{"compound": "orthorhombic Al3 Bi3 In1 P1", "space_group": "Pmm2", "system": "keeping the InGa3PBi3 lattice", "method": "r2SCAN", "remark": "doubtful: the result may have an error that comes from the set-up or the analysis", "mean distance from the Al site to its first shell of neighbours [Å]": 2.555}
{"compound": "cubic tungsten trisulphide", "space_group": "Pm-3m", "system": "+1% uniaxial strain parallel to [111]", "method": "r2SCAN", "remark": "doubtful: the k-mesh, or the interpolation on it, may be too coarse", "energy relative to the unstrained cell [meV/atom]": 0.592, "uniaxial stress, positive in tension [GPa]": 0.781}
{"compound": "monoclinic Co2 Ni3 Pd2", "space_group": "Cm", "system": "sheared by +3% between the [010] and [100] axes", "method": "PBEsol+DMFT", "computed band gap [eV]": 0.0}
{"compound": "monoclinic Ag1 La1 Sr1 Zn1", "space_group": "Pm", "system": "Pm site ordering, fraction of unlike pairs = 75%", "method": "PBEsol", "volume [Å³/atom]": 28}
{"compound": "LuNi2 Laves phase", "space_group": "Fd-3m", "method": "HSE06", "remark": "without LO-TO splitting", "highest zone-center phonon frequency [cm-1]": 282}
{"compound": "rhombohedral Cd3 Se1 Sn1 Te3", "space_group": "R3m", "method": "MACE-MPA-0 (machine-learned potential)", "lowest optical phonon at the zone centre (negative if imaginary) [cm⁻¹]": 16.46}
{"compound": "hexagonal Co1 Mn2 Ni1", "space_group": "P-6m2", "method": "r2SCAN+rVV10", "remark": "doubtful: the run may have ended in a false, metastable or unconverged electronic or spin state", "volume [Å³/atom]": 10}
{"compound": "monoclinic Cd1 Cs2 Se3 Sn1 Te1", "space_group": "Cm", "method": "HSE06", "computed band gap [eV]": 2.5}
{"compound": "In2Ga3N4Sb", "space_group": "R3m", "method": "WC", "density of states within about 0.2 eV of the Fermi level [states/eV per atom]": 0.118}
{"compound": "HfZr2TiO8", "space_group": "C222", "system": "-1.5% biaxial strain in the (010) plane", "method": "GW (G0W0@r2SCAN)", "computed band gap [eV]": 5.2}
{"compound": "scheelite-type lead(II) tungstate", "system": "-0.5% uniaxial strain parallel to [001]", "method": "HSE06", "volume [Å³/atom]": 15, "experimental value": "unstrained PbWO4 (I41/a): volume 14.81 Å³/atom (290 K, diffraction)"}
{"compound": "orthorhombic ordered Sc0.2Al0.8N", "space_group": "Immm", "system": "-1.2% (001) biaxial strain", "method": "HSE06", "reflectance at 589 nm [%]": 15.97, "refractive index at 589 nm": 2.331, "extinction coefficient at 589 nm": 0.000, "refractive index at 193 nm": 2.789, "extinction coefficient at 193 nm": 0.609, "experimental value": "Sc0.2Al0.8N (wurtzite, P63mc): refractive index 2.124 (film, at 1550 nm, in the basal plane, prism coupling)"}